Simulation summary

Task: estimate the DFT (PBEsol) result for a Bi_Ta center in fergusonite gadolinium tantalate in C2/c (1/4 substitution).
Answer: lattice parameter along the a axis 7.080 Å, lattice constant b 11.06 Å, c 5.119 Å, average distance from the impurity site to the 4 nearest atoms 2.040 Å and lattice volume change on a per-atom basis 2.021 %

Task: estimate the r2SCAN meta-GGA result for a Mg_V center in A15 V3Ir (1/24 substitution).
Answer: lattice parameter along the a axis 4.766 Å, average distance from the impurity site to the 14 nearest atoms 2.792 Å and lattice volume change on a per-atom basis 0.636 %

Q: What does r2SCAN meta-GGA give for a La_Y center in cubic YZrZn2 in Fm-3m (1/8 substitution)?
A: The lattice parameter along the a axis is 6.901 Å, the average distance from the impurity site to the 8 nearest atoms is 3.070 Å and the lattice volume change on a per-atom basis is 0.970 %.

Task: estimate the r2SCAN meta-GGA result for monoclinic Ti2ZnGa3 in P2/m.
Answer: lattice parameter along the a axis 3.792 Å, lattice constant b 3.970 Å, c 6.336 Å, ρ 6.755 g cm⁻³, mean distance to the closest neighbouring atom 2.688 Å and mean interatomic distance between gallium and its 12 nearest neighbouring atoms 2.782 Å

Q: What does HSE06 hybrid DFT give for tetragonal Rb4OBr2 in I4/mmm?
A: The lattice parameter along the a axis is 5.478 Å, the c is 17.37 Å, the ρ is 3.299 g cm⁻³, the mean distance to the closest neighbouring atom is 2.939 Å and the shortest interatomic contact is 2.678 Å.
When it is measured, a = 5.444, c = 17.25 Å (diffraction).

Task: estimate the r2SCAN meta-GGA result for Rh3Cu in I4/mmm.
Answer: lattice parameter along the a axis 3.744 Å and c 7.554 Å

Task: estimate the r2SCAN meta-GGA result for a W_Hf center in tetragonal Hf4ZrN4 in I4/m (1/16 substitution).
Answer: lattice parameter along the a axis 7.171 Å, c 4.499 Å, average distance from the impurity site to the 5 nearest atoms 2.266 Å and lattice volume change on a per-atom basis -0.982 %

Q: What does r2SCAN meta-GGA give for a Zr_Y center in tetragonal Y2Pd9Te in P4/mmm (1/4 substitution)?
A: The lattice parameter along the a axis is 4.061 Å, the c is 12.24 Å, the average distance from the impurity site to the 12 nearest atoms is 2.838 Å and the lattice volume change on a per-atom basis is -1.042 %.